Calculations on Ti4CN (space group Cmmm) (on the lattice of Hf4CN) with DFT-r2SCAN yield a mean nearest-neighbour distance of 2.216 Å and an average distance from the Ti site to its 3 nearest neighbors of 2.244 Å.

Calculations on La₂Pt₄InSi₃ (space group P4̄m2) (+2% (001) biaxial strain, out-of-plane dimension fixed) with DFT-r2SCAN yield a mean nearest-neighbour distance of 2.671 Å, a shortest In–X distance (X in the first shell) of 2.669 Å and a longest In bond length in the first coordination shell of 2.669 Å.

Calculations on Fe₆CdSi (space group R3̄m) with PET-OMat-S (machine-learned potential) yield an arithmetic mean of the Voigt and Reuss shear moduli of 42.07 GPa, a modulus of elasticity (Hill average) of 99.17 GPa, an elastic constant C11 of 156.7 GPa, an elastic constant C12 of 5.80 GPa, an elastic constant C13 of -6.89 GPa and an elastic constant C33 of 165.6 GPa.

Calculations on oxide argyrodite Li₆PO₅Br ((001) biaxial strain, ε = +0.5%) with DD-PBE0 yield a calculated Eg of 8.67 eV.

With GW (G0W0@r²SCAN), we obtain for MoCl₆ (space group P3̄1m) a calculated Eg of 2.57 eV.

Calculations on ZrMnRh2 (space group P4/mmm) with MS-B86bl yield a density of states within about 0.4 eV of the Fermi energy of 0.339 states/eV per atom and a largest local spin magnetic moment μ_spin of 3.966 μ_B.

Calculations on antiperovskite Ti₃InN ((111) biaxial strain, ε = -1.2%) with DFT-PBEsol yield a calculated Eg of 0.00 eV.

Calculations on NaCrSe₂ (space group P3̄m1) with PET-OMat-S (machine-learned potential) yield an average volume per atom of 21.2 Å^3/atom. In the lab, NaCrSe2 (R-3m) shows a volume of 20.50 Å³/atom (300 K, diffraction).

With optPBE-vdW, we obtain for LaY₃Ag₄O₄ (space group I4mm) ((100) biaxial strain, ε = +1%) a density of states within about 0.4 eV of the Fermi energy of 0.231 states/eV per atom.

Calculations on Sc3In (space group Pm-3m) with MACE-MPA-0 (machine-learned potential) yield an arithmetic mean of the Voigt and Reuss shear moduli of 43.04 GPa, a modulus of elasticity (Hill average) of 103.2 GPa, an elastic constant C11 of 95.52 GPa, an elastic constant C12 of 37.78 GPa, an elastic constant C44 of 56.25 GPa and a νH of 0.199.

Calculations on TaSn₂ (space group Fddd) with PET-OMAD-S (machine-learned potential) yield a bulk elastic modulus of 108 GPa.

With DFT-r2SCAN, we obtain for Ru₆Cu₂IrCo₆ (space group Cm) (+1.6% strain along the [001] axis, no transverse cell relaxation) (remark: not the ground state) a density of states within about 0.4 eV of the Fermi energy of 0.988 states/eV per atom, a spin polarization P close to the Fermi level of -9.25 %, a largest local spin magnetic moment μ_spin of 2.070 μ_B, an E_strain of 3.940 meV per atom and an axial stress under uniaxial loading (tensile positive) of 6.232 GPa.

Calculations on H5PCl2 (space group Imm2) with HSE06+D3(BJ) yield a calculated Eg of 6.59 eV.

Calculations on Co₂Pt (space group Cmcm) (uniaxially strained by -2.4% along [100]) with MEAM (force field) yield an average volume per atom of 12.7 Å^3/atom.

With DFT-PBEsol, we obtain for Li₆MoO₆ (space group R3̄) a bulk elastic modulus of 73 GPa.

With vdW-DF3-opt1, we obtain for HfTi₂N₂ (space group Immm) an average volume per atom of 12.1 Å^3/atom.